DFT results

LiZrPdAl (space group P42/mmc) by DFT-PBEsol -> volume per atom 16.0 Å³/atom
Al₃Fe₅ (space group #65) by MEAM (force field) -> polycrystalline shear modulus in the Voigt-Reuss-Hill approximation 39.28 GPa, aggregate Young's modulus Y (VRH) 107.3 GPa, Poisson's ratio νH in the Hill approximation 0.365, polycrystalline P-wave velocity 5.506 km/s, polycrystalline transverse sound velocity 2.536 km/s, θD from elastic constants 369.1 K
cubic Mg₂Ge, +1% biaxial strain parallel to (111) by MN12-SX -> calculated electronic band gap 0.67 eV; vs measured: unstrained Mg2Ge (Fm-3m): band gap 0.74 eV (extrapolated to 0 K)
Mn₂TiSe₆ (space group #164) by DFT-HSE06 -> total magnetic moment per atom 0.67 μB/atom